P2O2Te (I4/mmm)
functional: MACE-MPA-0 (machine-learned potential)
V/N: 15 Å3/atom

ordered RbMgAs0.5Sb0.5 (P4mm)
functional: WC
hole effective mass (harmonic mean over directions): 0.523 m₀

In2S (indium sulfide) (P-3m1)
functional: PBEsol
DOS within ~0.2 eV of EF: 0.309 states/eV per atom
⟨vF⟩: 9.026 10⁵ m/s

ZnSnO3 (zinc tin oxide) (R32)
functional: PET-OMAD-S (machine-learned potential)
bulk modulus B: 165 GPa

CaSnS3 (calcium tin sulfide) (Pnma)
functional: vdW-DF2
V/N: 25 Å3/atom

ordered AlAs0.5Sb0.5 (Pmn21)
functional: LDA
hole effective mass (harmonic mean over directions): 0.210 m₀

RhBiS (rhodium bismuth sulfide) (P213)
functional: r²SCAN
bulk modulus B: 119 GPa

Rb2TlPO4 (I-42m)
functional: HSEsol
V/N: 19 Å3/atom

3R-ScCuO2, (11-20)-plane biaxial strain: +0.5%
functional: r2SCAN0
computed energy band gap: 4.6 eV
experiment: unstrained ScCuO2 (3-layer polytype, R-3m): optical gap = 3.88 eV (powder, UV-vis absorption spectra)

Y3Sc2InN6 (yttrium scandium indium nitride) (Cmmm)
functional: PBEsol
effective mass of electrons: 0.23 m₀

ordered Zn1.5Cd0.5OS (C2)
functional: r²SCAN
V/N: 16 Å3/atom

MgSiSe3 (R-3)
functional: r2SCAN+D3(BJ)
V/N: 21 Å3/atom

ordered GaP0.8As0.2 (Imm2)
functional: PBEsol
bulk modulus B: 82 GPa

Ga3Al3P2Bi4 (P3m1)
functional: PBEsol
E_f: 0.0 eV/atom

KLaTe2 (potassium lanthanum telluride) (R-3m)
functional: r2SCAN+D4
static dielectric constant: 12

MnRe3Ga4Si4 (manganese rhenium gallium silicide) (I4mm)
functional: GAM
computed energy band gap: 0.0 eV

Mo-Ru-Co compound MoRu3Co2 (P-6m2)
functional: AM05
V/N: 13 Å3/atom

In2GeS (R-3m)
functional: r²SCAN
V/N: 23 Å3/atom

BaPdZn2Si (barium palladium zinc silicide) (I4mm)
functional: PBEsol
V/N: 20 Å3/atom

HfPt3S8 (hafnium platinum sulfide) (P-3m1), (0001)-plane biaxial strain: -1.5%
functional: rVV10
computed minimum direct energy gap: 0.978 eV

Ta-Nb-V compound TaNbV (Imma)
functional: PET-OMAD-S (machine-learned potential)
bulk modulus B: 172 GPa

NiLa3O (nickel lanthanum oxide) (Pm-3m)
functional: SevenNet-l3i5 (machine-learned potential)
bulk modulus B: 47 GPa

Cd-Cu compound CdCu (P-6m2)
functional: sX-LDA
computed energy band gap: 0.0 eV

Sr2CuZn (Amm2)
functional: r²SCAN
dimensionless electron–phonon coupling λel-ph: 0.277
electron mean free path λ (300 K): 9.912 nm